DFT results

Formula  Space group  System  Functional  Result  experimental value
cubic zirconium oxide sulfide  -  -  r²SCAN+rVV10  volume per atom 15 Å³ per atom  volume 15.40 Å³/atom (diffraction)
YMg9  R-3m  -  r2SCAN  frequency of the lowest-lying optical mode 35 1/cm; frequency of Y vibrating in phase with its periodic images 69 1/cm  -
CoAsS  Pbca  (010) surface, no spin  r2SCAN  E_surf 1.1 J/m2  -
Ca3MgAg3  Cmcm  spin-orbit: if heavy  r2SCAN  line resistivity at 8 nm linewidth and 300 K (square cross-section, r2SCAN with any spin-orbit coupling correction) 25.0 μΩ cm  -